DFT results

When CuScTe2 in I-42d is calculated with LDA, the heat of formation is -0.48 eV per atom. When Ca4 Cd1 Sn2 in #166 is calculated with PBEsol, the heat of formation is -0.60 eV per atom. We ran N12 on Ca1 Co1 P2 Rh1 in #119 (+1.5% biaxial strain in the (100) plane) and found that its total magnetic moment per atom is 0.13 μB per atom. We ran GLLB-SC on YScAl4N6 in Pm (-1.2% uniaxial strain along [001]) and found that its calculated bandgap energy is 2.96 eV. When In5N2As3 in Imm2 is calculated with HSE06, the calculated bandgap energy is 0.00 eV. We ran PET-MAD-S 1.6+D3(BJ) (machine-learned potential) on rhombohedral Sb2Te3 and found that its atomic volume is 32.9 Å^3/atom. When it is measured, the volume is 31.97 Å³/atom (302 K, diffraction). We ran PET-OMat-S (machine-learned potential) on Ag1 P1 Sb2 Se2 in #119 (remark: doubtful: it relaxed to a cell whose proportions differ from the given one's by over 8%) and found that its heat of formation is 0.07 eV per atom. We ran SCAN on Fe1 V1 in #74 (remark: doubtful) and found that its total magnetic moment per atom is 0.52 μB per atom. Experiment gives Fe1 V1 (CuZn type, Pm-3m) a saturation moment per atom of 0.49 μB (0 K, ordered state). When Ag2 Al6 Co1 Ru1 in #156 is calculated with r2SCAN, the atomic volume is 15.8 Å^3/atom. When C12H4I4O2S4 in #2 (+0.5% biaxial strain in the (100) plane) is calculated with rVV10, the total energy per atom referenced to zero strain is 0.080 meV/atom and the average in-plane stress (σxx + σyy)/2 (tensile > 0) is 0.157 GPa. When Mo1 N1 Ta1 in #129 (at 3 GPa) is calculated with PBEsol, the electronic DOS in a window of about ±0.2 eV centered on the Fermi energy is 0.263 states/eV per atom. When VNi2 in I4/mmm is calculated with PBEsol, the electronic DOS in a window of about ±0.2 eV centered on the Fermi energy is 0.766 states/eV per atom, the average Fermi velocity is 2.320 10⁵ m/s, the elastic stiffness constant C11 is 254.9 GPa, the elastic stiffness constant C12 is 270.8 GPa, the elastic stiffness constant C13 is 161.2 GPa and the elastic stiffness constant C33 is 401.5 GPa. We ran r2SCAN on Cd2 Co2 La4 Zn1 in #6 and found that its atomic volume is 24.8 Å^3/atom. When Cu1 S4 W1 in #13 (at 2 GPa) is calculated with PBEsol, the atomic volume is 16.2 Å^3/atom. We ran r2SCAN+D3(BJ) on Au4Ag2Cd3 in C2/m (-2.4% biaxial strain in the (010) plane, other dimensions held) and found that its electronic DOS in a window of about ±0.2 eV centered on the Fermi energy is 0.279 states/eV per atom, its total energy per atom referenced to zero strain is 19.88 meV/atom and its average in-plane stress (σxx + σyy)/2 (tensile > 0) is -7.827 GPa. We ran r2SCAN+D3(BJ) on Ag2HgSnS2Se2 in Cm (remark: doubtful) and found that its median optical transition energy is 3.201 eV.